Simulation summary

Task: estimate the DFT-LDA result for Ge3SSeTe in #156.
Answer: elastic constant C33 61.03 GPa, elastic constant C44 41.23 GPa, Poisson's ratio (Hill average) 0.240, longitudinal speed of sound in a polycrystal 4.075 km/s, transverse speed of sound in a polycrystal 2.384 km/s and elastic Debye temperature 280.8 K

Task: estimate the DFT (PBE) result for Eu2HgCd in #225.
Answer: density 8.598 g/cm³, mean distance to the nearest neighbour 3.382 Å, lattice constant a 7.811 Å and mean distance from the Cd site to its 8 nearest neighbours 3.382 Å

Task: estimate the r2SCAN meta-GGA result for KLaHfO4 in #129.
Answer: volume 16 Å³/atom

Task: estimate the bond-order (force field) result for CdZn4Te5 in #119 (+1% [001] uniaxial strain).
Answer: volume 29 Å³/atom

Q: What does DFT (PBEsol) give for V2O2S in #109?
A: The magnetic moment is 0.4 μB/atom.

Task: estimate the EAM (force field) result for AgAl in Cmmm (remark: doubtful: it relaxed to a cell whose proportions differ from the given one's by over 8%).
Answer: volume 17 Å³/atom
Experiment gives AgAl (R-3m) a volume of 17.18 Å³/atom (diffraction).

Task: estimate the DFT (PBE) result for Cd4ZnSe2Te3 in Imm2.
Answer: volume 32 Å³/atom

Task: estimate the DFT-LDA result for thortveitite-type Mn2P2O7.
Answer: magnetic moment 0.9 μB/atom

Q: What does WC give for ReO3-type WO3 (-0.8% [001] uniaxial strain)?
A: The theoretical band gap is 0.4 eV.
In the lab, unstrained WO3 (P21/c) shows a band gap of 2.7 eV.

Q: What does DFT (PBEsol) give for RbYCdN2 in P222 (-1.2% biaxial strain in the (100) plane)?
A: The volume is 24 Å³/atom.

Task: estimate the DFT (PBEsol) result for BaSrTi2O6 in #225.
Answer: energy relative to the P4/mmm order with 33% unlike pairs 6.445 meV/atom

Task: estimate the PBE+D3(BJ) result for NaCl-type InTe (-2% [001] uniaxial strain) (remark: without LO-TO splitting).
Answer: highest zone-center phonon 112 cm-1

Q: What does r2SCAN meta-GGA give for MoWGe2 in P21?
A: The density of states within about 0.2 eV of the Fermi level is 0.625 states/eV per atom.

Task: estimate the DFT (PBE) result for Hf3TiN4 in #12 (under biaxial strain of -1.5% in the (010) plane).
Answer: longest distance from Hf to its first shell of neighbours 2.264 Å and strain normal to the (010) plane 1.053 %

Task: estimate the PBE0 result for Zr2GeSiO8 in #35 (at the lattice parameters of Zr2TiSiO8).
Answer: theoretical smallest direct gap 4.846 eV

Task: estimate the PW91 result for InGaP2 in #156 (+1.6% biaxial strain parallel to (0001), zero out-of-plane strain).
Answer: energy relative to the unstrained cell 5.849 meV/atom and mean in-plane stress, positive in tension 2.309 GPa